DFT results

## LiFe2IO6 [R3]
GGA-PBEsol results
maximum site-projected spin moment: 3.523 Bohr magnetons

## CoMoN2 [P63mc]
r2SCAN meta-GGA results
net spin moment: 0.68 μB/atom

## Ru2CuAl3 [Cmmm]
rev-vdW-DF2 results
D(E) averaged from about 0.2 eV below to about 0.2 eV above E_F: 0.326 states/eV per atom

## Zr2MoPt [Fm-3m]
HSE06 hybrid DFT results
remark: without LO-TO splitting
ω_max(Γ): 210 1/cm

## zinc-blende AlAs [F-43m]
SCAN results
calculated min. direct gap: 2.531 eV
measured: smallest direct gap = 3.02 eV (at room temperature)

## TaV5Rh2 [P-4m2]
MACE-MPA-0 (machine-learned potential) results
softest optical mode frequency at q = 0 (negative if unstable): 95.30 1/cm

## titanium digermanide [Fddd], with the lattice vectors of TiSi2
r2SCAN+SOC results
D(E) averaged from about 0.2 eV below to about 0.2 eV above E_F: 0.313 states/eV per atom

## ZrMoCN [P31m]
PBEsol+DMFT results
calculated bandgap energy: 0.00 eV